PBEsol run on Sr2HfSnO6 in No. 12 finished: unit-cell parameter a = 9.916 Å, cell parameter along the b axis = 5.737 Å, c lattice constant = 5.766 Å
PBE run on GaS, sheet finished: unit-cell parameter a = 3.643 Å, average nearest-neighbor distance = 2.372 Å, separation of the outermost nuclei along the surface normal = 4.670 Å, average distance d_avg from S to the 3 nearest atoms = 2.372 Å
PBE run on CdSnPSb in R3m, Se substituting for P, 1 in 7 finished: unit-cell parameter a = 4.458 Å, c lattice constant = 21.98 Å, average bond length at the dopant site (4 nearest neighbors) = 2.782 Å, relative change in volume per atom = 1.374 %
PBEsol run on TiSiC2 in No. 186 finished: unit-cell parameter a = 3.226 Å, c lattice constant = 10.29 Å, mass density = 3.580 g/cm3, average nearest-neighbor distance = 1.916 Å, minimum nearest-neighbour distance = 1.880 Å
PBEsol run on ordered In0.5Ga0.5P in No. 156 finished: unit-cell parameter a = 7.985 Å, c lattice constant = 6.554 Å
PBE+D3(BJ) run on NbMoSe4 in Pmmn finished: unit-cell parameter a = 3.351 Å, cell parameter along the b axis = 12.51 Å, c lattice constant = 5.808 Å, mass density = 6.886 g/cm3, average nearest-neighbor distance = 2.546 Å, mean spacing of neighbouring layers = 6.253 Å
PBEsol run on ScSb3SeTe5, sheet finished: unit-cell parameter a = 4.090 Å, cell parameter along the b axis = 7.374 Å, average nearest-neighbor distance = 2.856 Å, separation of the outermost nuclei along the surface normal = 7.404 Å, average distance d_avg from Se to the 3 nearest atoms = 2.781 Å
PBE run on rutile-type SiO2 finished: unit-cell parameter a = 4.234 Å, c lattice constant = 2.693 Å, mass density = 4.133 g/cm3, average nearest-neighbor distance = 1.775 Å, minimum nearest-neighbour distance = 1.775 Å [experiment: a = 4.179, c = 2.665 Å (diffraction), density = 4.289 g/cm³ (stishovite)]
PBE+D3(BJ) run on ZrSe2 in No. 164, under +1% of biaxial strain in the (0001) plane finished: unit-cell parameter a = 3.776 Å, c lattice constant = 6.012 Å [experiment: unstrained ZrSe2 (CdI2 type, P-3m1): a = 3.773 Å]
r2SCAN run on trigonal Te, Bi_Te, 1 in 27 finished: unit-cell parameter a = 4.599 Å, c lattice constant = 5.909 Å, average bond length at the dopant site (2 nearest neighbors) = 2.994 Å, relative change in volume per atom = -0.772 %
PBEsol run on rhombohedral GeSe finished: unit-cell parameter a = 3.916 Å, c lattice constant = 9.836 Å, mass density = 5.782 g/cm3, average nearest-neighbor distance = 2.662 Å, average distance d_avg from Se to the 6 nearest atoms = 2.799 Å [experiment: c = 10.01 Å (powder XRD); GeSe (Pnma): density = 5.6 g/cm³]
PBE run on WN2 in No. 227 finished: unit-cell parameter a = 8.575 Å
PBEsol run on Si5C3Ge2 in No. 119, N_C (site 1 of 2), 6.67% N finished: unit-cell parameter a = 3.336 Å, c lattice constant = 24.82 Å, average bond length at the dopant site (4 nearest neighbors) = 1.933 Å, relative change in volume per atom = 0.253 %
r²SCAN+D3(BJ) run on HfZrTi2Se8 in P3m1, P substituting for Se (site 5 of 8), 12.5% P finished: unit-cell parameter a = 3.663 Å, c lattice constant = 23.78 Å, average bond length at the dopant site (3 nearest neighbors) = 2.473 Å, relative change in volume per atom = -2.307 %
PBEsol run on delafossite PdCoO2 finished: unit-cell parameter a = 2.814 Å, c lattice constant = 17.63 Å [experiment: a = 2.83, c = 17.73 Å (3R delafossite, 300 K)]
PBE run on InGaAsSb in P3m1, Sn substituting for In, 11.1% Sn finished: unit-cell parameter a = 4.400 Å, c lattice constant = 7.175 Å, average bond length at the dopant site (4 nearest neighbors) = 2.761 Å, relative change in volume per atom = 0.835 %
r2SCAN run on ordered PtSe0.25S1.75, sheet finished: unit-cell parameter a = 7.113 Å, average nearest-neighbor distance = 2.397 Å, separation of the outermost nuclei along the surface normal = 2.668 Å, average distance d_avg from Pt to the 6 nearest atoms = 2.405 Å
r2SCAN run on Pb2SeTe in P-1, P substituting for Se, 1 in 8 (remark: doubtful: the cells may differ in a second way, such as a distortion that only some of them made, so their differences needn't come from the stated change) finished: unit-cell parameter a = 4.485 Å, cell parameter along the b axis = 7.749 Å, c lattice constant = 7.745 Å, relative change in volume per atom = -0.946 %
PBE run on Sn3Ge2Si in No. 156 finished: unit-cell parameter a = 4.353 Å, c lattice constant = 10.66 Å
PBEsol run on A15 Cr3Si, Ga_Si, 1 in 8 finished: unit-cell parameter a = 4.474 Å, average bond length at the dopant site (12 nearest neighbors) = 2.525 Å, relative change in volume per atom = 0.559 %
LDA run on ordered W0.5Mo0.5O3 in No. 74 finished: unit-cell parameter a = 7.470 Å, cell parameter along the b axis = 7.471 Å, c lattice constant = 7.812 Å, mass density = 5.725 g/cm3, average nearest-neighbor distance = 1.814 Å, average distance d_avg from W to the 5 nearest atoms = 1.863 Å
PBE run on ZrSiC2 in No. 160 finished: unit-cell parameter a = 3.315 Å, c lattice constant = 16.96 Å, mass density = 4.424 g/cm3, average nearest-neighbor distance = 1.984 Å, minimum nearest-neighbour distance = 1.908 Å
PBE+D3(BJ) run on TaWMo2Se8 in No. 187 finished: unit-cell parameter a = 3.315 Å, c lattice constant = 25.38 Å
r2SCAN run on TaP in No. 109, Nb_Ta, 1 in 18 finished: unit-cell parameter a = 3.320 Å, average bond length at the dopant site (6 nearest neighbors) = 2.535 Å, relative change in volume per atom = 0.070 %
PBE run on chalcopyrite AgAlSe2 in No. 122, Hg_Al, 1 in 8 finished: unit-cell parameter a = 6.017 Å, c lattice constant = 11.36 Å, average bond length at the dopant site (4 nearest neighbors) = 2.673 Å, relative change in volume per atom = 1.756 %
PBEsol run on InGa2N3 in No. 8, Cd_In (site 1 of 2), 1 in 4 finished: unit-cell parameter a = 17.13 Å, cell parameter along the b axis = 3.260 Å, c lattice constant = 5.737 Å, average bond length at the dopant site (4 nearest neighbors) = 2.183 Å, relative change in volume per atom = 0.009 %
PBEsol run on Ge5Si7 in No. 8, Ga_Si (site 1 of 7), 7.14% Ga finished: unit-cell parameter a = 20.41 Å, cell parameter along the b axis = 3.912 Å, c lattice constant = 6.798 Å, average bond length at the dopant site (4 nearest neighbors) = 2.425 Å, relative change in volume per atom = 0.554 %
PBEsol run on Zr2Nb3SiCN3 in Cm finished: unit-cell parameter a = 10.67 Å, cell parameter along the b axis = 3.150 Å, c lattice constant = 8.719 Å
PBE run on rutile SnO2 in P42/mnm, Al substituting for Sn, 1 in 8 finished: unit-cell parameter a = 4.795 Å, c lattice constant = 3.197 Å, average bond length at the dopant site (6 nearest neighbors) = 1.968 Å, relative change in volume per atom = -2.873 %
PBEsol run on TaVO4 in No. 65, Cl_O (next to 1 Ta and 2 V), 6.25% Cl finished: unit-cell parameter a = 6.786 Å, cell parameter along the b axis = 6.627 Å, c lattice constant = 3.017 Å, average bond length at the dopant site (3 nearest neighbors) = 2.364 Å, relative change in volume per atom = 4.028 %
r2SCAN run on LiPF6 in No. 148 finished: unit-cell parameter a = 4.789 Å, c lattice constant = 12.56 Å [experiment: a = 4.932, c = 12.658 Å (single crystal, single-crystal XRD)]
PBE+D3(BJ) run on NbWSe4 in P-6m2, under -2.4% of biaxial strain in the (0001) plane finished: unit-cell parameter a = 3.268 Å, c lattice constant = 12.77 Å